Computed values

Task: estimate the DFT-r2SCAN result for Sc3IrC4 (Immm).
Answer: bulk modulus 201 GPa

Q: What does DFT-r2SCAN give for Sc3MgZn2 (P4/mmm)?
A: The bulk modulus is 67 GPa.

Q: What does r2SCAN+rVV10 give for La6MnSb2 (P-62m)?
A: The bulk modulus is 42 GPa.

Q: What does r2SCAN+rVV10 give for C24H38N4NiO4P2S4 (P-1)?
A: The bulk modulus is 12 GPa.

Task: estimate the DFT-r2SCAN result for Y3IrPt2Sn3 (P-62m).
Answer: bulk modulus 123 GPa

Task: estimate the DFT-r2SCAN result for matlockite-type CaHCl.
Answer: bulk modulus 44 GPa

Q: What does DFT-r2SCAN give for Y4CoTe (Pnma)?
A: The bulk modulus is 55 GPa.

Task: estimate the DFT-r2SCAN result for Sc2MgSn (P4/mmm).
Answer: bulk modulus 66 GPa

Q: What does r2SCAN+rVV10 give for Cd(NO3)2·4H2O (Fdd2)?
A: The bulk modulus is 28 GPa.

Task: estimate the r2SCAN+U result for Mn2O3F (Amm2).
Answer: bulk modulus 142 GPa

In experiments on TeO2 (P41212), the bulk modulus is 46 GPa.
Q: What does DFT-r2SCAN give for TeO2 (Fdd2)?
A: The bulk modulus is 38 GPa.

Q: What does r2SCAN+rVV10 give for Nd3CuSnSe7 (P63)?
A: The bulk modulus is 55 GPa.

Q: What does DFT-r2SCAN give for BaMg (Pm-3m)?
A: The bulk modulus is 17 GPa.

Q: What does DFT-r2SCAN give for Sc2PdSi2 (C2/m)?
A: The bulk modulus is 123 GPa.

Q: What does DFT-r2SCAN give for Sc2PdPt3Si4 (P-4m2)?
A: The bulk modulus is 165 GPa.

In experiments on ZrGeO4 (I41/a), the bulk modulus is 238 GPa (high-pressure angle-dispersive powder X-ray diffraction).
Q: What does DFT-r2SCAN give for ZrGeO4 (I41/amd)?
A: The bulk modulus is 212 GPa.